DFT results

Formula & Symmetry & System & Theory & Volume [Å3/atom] & lab value \\
\hline
Ag2 Al1 Cu1 & #123 & - & MACE-MPA-0 (machine-learned potential) & 16 & - \\
S2 W1 & #164 & - & rev-vdW-DF2 & 18 & S2 W1 (R3m): volume 17.74 Å³/atom (diffraction) \\
L10 FePt & #123 & biaxial ε$_∥$ = +1.6%, (001) plane & PBE & 14 & unstrained FePt (P4/mmm): volume 13.70 Å³/atom (diffraction) \\
Ga2 Mn2 O7 Zn2 & #194 & - & PBE+U & 12 & - \\
As2 Ga4 P1 Sb1 & #111 & biaxial ε$_∥$ = +1%, (001) plane & PBEsol & 24 & - \\
Si6C5Ge & Cm & +1.2% biaxial strain in the (001) plane & PBE & 12 & - \\
vysotskite (PdS) & - & pressurized to 12 GPa & MACE-MPA-0 (machine-learned potential) & 17 & PdS (P42/m) at ambient pressure: volume 17.07 Å³/atom (diffraction) \\
As1 In2 P1 & #156 & - & GFN1-xTB (tight binding) & 27 & - \\